Simulation summary

orthorhombic Pd₃Se₂ (space group Cmcm) / r2SCAN meta-GGA / real part ε1 of the complex permittivity for 633 nm light -10 / imaginary dielectric function ε2(633 nm) 12
monoclinic Rb₉O₂ (space group P2₁/m) / r²SCAN+rVV10 / net magnetic moment μ 0.03 μB per atom
monoclinic Sn₃Co₂La₃ (space group C2/m) / r2SCAN meta-GGA / 5d-projected electron count per La site in the occupied bands 2.2 / La 5d-band center vs. EF (occupied states) -2.41 eV / 4f-projected electron count per La site in the occupied bands 0.2 / La 4f-band center vs. EF (occupied states) -1.46 eV / 3d-projected electron count per Co site in the occupied bands 8.0 / Co 3d-band center vs. EF (occupied states) -1.74 eV
AgMnS2 (space group P63/mmc) / r2SCAN meta-GGA / Ag 4d partial density of states at the Fermi level per eV per Ag atom 0.066 / Mn 3d partial density of states at the Fermi level per eV per Mn atom 0.67 / S 3p partial density of states at the Fermi level per eV per S atom 0.52
tetragonal Al₃Sc₂La (space group P4/mmm) / r2SCAN meta-GGA / CIE L* 82 / a* (CIELAB colour) -1 / color parameter b* 1 / C* value in CIELAB color space 2
monoclinic Zr₃HfSe₆ (space group C2/m) / r2SCAN meta-GGA / R(450 nm) 25 % / R(550 nm) 21 % / R(633 nm) 31 % / R(650 nm) 34 %
cubic CuIrRhTa (space group F4̄3m) / r2SCAN meta-GGA / 5d-projected electron count per Ta site in the occupied bands 3.8 / Ta 5d-band center vs. EF (occupied states) -3.94 eV / 4d-projected electron count per Rh site in the occupied bands 8.3 / Rh 4d-band center vs. EF (occupied states) -3.42 eV / 5d-projected electron count per Ir site in the occupied bands 8.0 / Ir 5d-band center vs. EF (occupied states) -3.71 eV
hexagonal Ga₂AgMg₃Y₃ (space group P6̄2m) / r2SCAN meta-GGA / Vzz(Y) -5.09 ×10²¹ V/m² / asymmetry parameter of the electric field gradient at Y 0.74 / Vzz(Mg) 0.10 ×10²¹ V/m² / asymmetry parameter of the electric field gradient at Mg 0.42 / Mg quadrupolar coupling magnitude 0.462 MHz / frequency of the uppermost Mg NQR line 0.134 MHz
ZrTi2Fe (space group P4/mmm) / r²SCAN+SOC / magnetocrystalline anisotropy K -0.33 MJ/m³ / E_MAE -0.14 meV per magnetic atom
monoclinic RhWV₄ (space group C2/m) / r2SCAN meta-GGA / free-carrier plasma frequency 4.62 eV / Fermi-surface rms average of vF 4.45 ×10⁵ m/s / ρ·λ 11.7 ×10⁻¹⁶ Ω m² / smallest principal plasma frequency 4.28 eV / maximum plasma energy ħω_p 4.82 eV / resistivity–mean free path product along the best axis 10.8 ×10⁻¹⁶ Ω m²
orthorhombic Ge₂ON₂ (space group Cmc2₁) / r2SCAN meta-GGA / C44 62.9 GPa / C55 57.3 GPa / C66 68.1 GPa
Ba4CeMn3O12 (space group R-3m) / r²SCAN+U / V/N 14.0 Å³ per atom; vs observed: volume = 13.88 Å³/atom (diffraction)